First-principles data

At the DFT (LDA) level, rubidium cesium lead arsenide (RbCsPb2As2) in #12 (remark: without LO-TO splitting) shows an ω_max(Γ) of 186 cm-1.
At the MACE-MPA-0 (machine-learned potential) level, scandium oxide (Sc4O) in #221 shows a bulk modulus of 74 GPa.
At the BEEF-vdW level, intermetallic MgAuZn2 in #139 (remark: without LO-TO splitting) shows an ω_max(Γ) of 244 cm-1.
According to PET-OMAD-S (machine-learned potential), ordered W0.75Mo0.25 in #65 has a volume per atom of 15.6 Å3/atom.
According to EV93, silver bismuth gallium sulfide (Ag2BiGaS4) in #82 (on the lattice of Ag2BiGaSe4) has a calculated bandgap of 1.78 eV.
At the DFT (PBEsol) level, C5 Nb2 Si2 Zr1 in #156 (remark: doubtful: the cell is unstable against strain in DFT) shows an elastic constant C11 of 317.7 GPa, an elastic constant C12 of 106.5 GPa, an elastic constant C13 of 125.4 GPa, an elastic constant C33 of 376.0 GPa and an elastic constant C44 of -46.54 GPa.
According to MS2, sodium indium selenide (NaInSe2) in #164 has a volume per atom of 24.0 Å3/atom. Experimentally, NaInSe2 (R-3m) has a volume of 23.79 Å³/atom (diffraction).
At the DFT (PBEsol) level, Al4AsSb3 in P-4m2 (-1% uniaxial strain along [100]) (remark: without LO-TO splitting) shows an ω_max(Γ) of 348 cm-1.
According to HSE03, Hf2ZrS4Te2 in P3m1 (at 1 GPa) has a density of states within about 0.2 eV of the Fermi energy of 0.169 states/eV per atom.
According to vdW-DF3-opt1, Bi2 Ge1 Te4 in #166 (+1.5% uniaxial strain along [1-100]) has a calculated bandgap of 0.57 eV. Measurements on unstrained Bi2 Ge1 Te4 (trigonal, R-3m) find a band gap of 0.19 eV.
At the PET-MAD-S 1.6 (machine-learned potential) level, P1 Sc1 Se1 Zr1 in #160 shows a ΔE_f of -1.65 eV atom⁻¹.
At the DFT (PBEsol) level, Al1 Ga3 P2 Sb2 in #25 shows a volume per atom of 24.2 Å3/atom.